Computed values

PdBrCl (R3m), (1,1) superlattice by rev-vdW-DF2 -> cell volume per atom 22 Å³ per atom
dibismuth tritelluride (Bi2Te3), atomically thin sheet by HSEsol -> conduction band minimum below the vacuum level 4.4 eV
cubic LaAlO3 (Pm-3m) by GGA-PBE (remark: doubtful) -> reciprocal of the direction-averaged inverse hole effective mass 0.916 m0
PtTe2, sheet, two layers, parallel, Te over Te by DFT-LDA -> conduction band minimum below the vacuum level 4.5 eV
gallium monoselenide (GaSe), atomically thin sheet, bilayer, 180° twist, Se above a hollow site by PBEsol+D3(BJ) -> computed energy gap 1.6 eV
yttrium orthotantalate (YTaO4) (I-4m2) by SevenNet-0 (machine-learned potential) -> cell volume per atom 15 Å³ per atom; vs experiment: YTaO4 (P2/c): volume 12.21 Å³/atom (diffraction)
CrSiMo2N4 (P-6m2), (1,1) superlattice by SevenNet-0 (machine-learned potential) -> cell volume per atom 9 Å³ per atom
NbSTe (R3m) by PBE+D3(BJ) -> cell volume per atom 22 Å³ per atom
BiSbSe2Te, atomically thin sheet, bilayer, 180° twist, Se on top of Se by PBE+D3(BJ) -> computed minimum direct band gap 0.971 eV
RbKCl2 (P4/mmm), 1 + 1 superlattice by r2SCAN+D3(BJ) -> bulk modulus 24 GPa; vs experiment: K0.5Rb0.5Cl (alloy, rock salt, Fm-3m): bulk modulus 16.9 GPa (300 K, adiabatic, from single-crystal constants, resonance)
PtPdGe2 (Pmc2_1) by GGA-PBEsol (remark: doubtful: it includes the strain energy of another functional's geometry) -> formation energy from the elements -0.5 eV/atom
Ti2W2CN (Imm2) by AM05 -> density of states N(E) averaged over approximately EF ± 0.4 eV 0.689 states/eV per atom
TaWSe2S2 (P3m1), 4 + 4 superlattice by rev-vdW-DF2 -> formation energy from the elements -0.9 eV/atom
calcium diantimonide (CaSb2) (Cmcm) by MACE-MPA-0 (machine-learned potential) -> formation energy from the elements -0.6 eV/atom
CsLuScCAs (P4mm), (1,1) superlattice by GGA-PBE -> computed energy gap 0.6 eV
vanadium(IV) sulfide (VS2), atomically thin sheet by DFT-LDA -> density of states N(E) averaged over approximately EF ± 0.2 eV 0.788 states/eV per atom, largest local magnetic moment (spin contribution) 0.000 μ_B
TaWMo2As4 (Pmm2) by SevenNet-l3i5 (machine-learned potential) -> shear modulus (VRH average) 53.07 GPa, Young's modulus E in the Hill approximation 140.2 GPa, maximum zone-centre vibrational frequency of the computational cell 264.2 cm^-1, polycrystalline Poisson's ratio ν (Hill average) 0.321, polycrystalline longitudinal sound velocity 4.358 km/s, transverse sound velocity vt of the polycrystalline aggregate 2.237 km/s
boron nitride (BN), atomically thin sheet, bilayer, 180° twist, N on top of B by r2SCAN+rVV10 -> computed energy gap 5.1 eV
Ga2AlInN2As2 (P3m1), (1,1) superlattice by rSCAN -> computed energy gap 0.0 eV
Ti5Nb (Cm) by GGA-PBE -> density of states N(E) averaged over approximately EF ± 0.4 eV 1.375 states/eV per atom
IrPt (P-6m2), (3,3) superlattice by rev-vdW-DF2 -> computed energy gap 0.0 eV
Na6BiP (P-3m1), (2,2) superlattice by revPBE+D3 (remark: doubtful: it includes the strain energy of another functional's geometry) -> formation energy from the elements -0.3 eV/atom
Cu2ScAlO4 (P-3m1), 1 + 1 superlattice by GGA-PBEsol -> cell volume per atom 11 Å³ per atom
NbRu2Al (P4/mmm) by r2SCAN meta-GGA (remark: doubtful: it includes the strain energy of another functional's geometry) -> formation energy from the elements -0.6 eV/atom
LuTlPI, atomically thin sheet, bilayer, 180° twist, Tl on top of Lu by rev-vdW-DF2 (remark: doubtful) -> conduction band minimum below the vacuum level 4.1 eV
molybdenum(IV) telluride (MoTe2), atomically thin sheet, bilayer, 180° twist, Te on top of Te by HSE06@PBE (remark: doubtful: the step to a band edge, which was taken from another method's bands, may not hold here) -> computed minimum direct band gap 1.751 eV
TiCrCo2Sb2 (R3m) by GGA-PBEsol -> computed energy gap 0.0 eV
gallium monoarsenide (GaAs) (R-3m) by GGA-PBE (remark: doubtful: the gap is so narrow that the bands may be crossed or inverted) -> computed energy gap 0.1 eV; vs experiment: GaAs (phase not stated): band gap 1.42 eV (approximate, undoped)
RuFe2 (Fmmm) by MACE-MPA-0 (machine-learned potential) -> cell volume per atom 13 Å³ per atom
Na2Ag2TeSe (P4mm), (1,1) superlattice by GGA-PBE -> maximum zone-centre vibrational frequency of the computational cell 155.3 cm^-1
CdMg3Se2S2 (Cm), 1 + 1 superlattice by PBE+D4 -> formation energy from the elements -1.2 eV/atom
LiBiSn2O6 (R3) by GGA-PBEsol -> cell volume per atom 13 Å³ per atom